Na2InAlSe4 in I-4 by r²SCAN+rVV10 => crystal density 3.81 g/cm³, energy above the convex hull of competing phases 21 meV atom⁻¹, cohesive energy 3.52 eV per atom
CsTlLu2Se4 in P2/m by HSEsol => calculated band gap 2.00 eV
Sr₃Sc₄O₉ in R3, #146 by DFT (PBE) => crystal density 4.36 g/cm³, energy above the convex hull of competing phases 28 meV atom⁻¹, cohesive energy 6.32 eV per atom
tantalum orthoborate in I4₁/amd, #141 by r2SCAN meta-GGA => static k value 14.3
ZrNiSi in P6̄2m, #189 by DFT (PBE) => crystal density 6.53 g/cm³, energy above the convex hull of competing phases 72 meV atom⁻¹, cohesive energy 6.02 eV per atom, density of states at the Fermi level 0.55 per eV per atom
CaIr₂P₂ in P3₂21, #154 by r2SCAN meta-GGA => volume per atom 17.8 Å^3/atom [expt.: volume 17.74 Å³/atom (diffraction)]
RbGaSnTe4 in P4/nbm by r²SCAN+rVV10 => volume per atom 38.1 Å^3/atom
CsZnH₃ in P6₃/mmc, #194 by HSE06 hybrid DFT => calculated direct band gap 2.81 eV
RbLiBeF4 in P3 by r2SCAN meta-GGA => ε_elec from r2SCAN 1.93
caesium hexafluorohafnate in P3̄m1, #164 by DFT (PBE) => heat of formation -3.44 eV per atom
Li₂ICl in P3m1, #156 by r2SCAN meta-GGA => volume per atom 26.5 Å^3/atom
AuTcF₇ in P1̄, #2 by r²SCAN+rVV10 => magnetic moment 0.00 μB/atom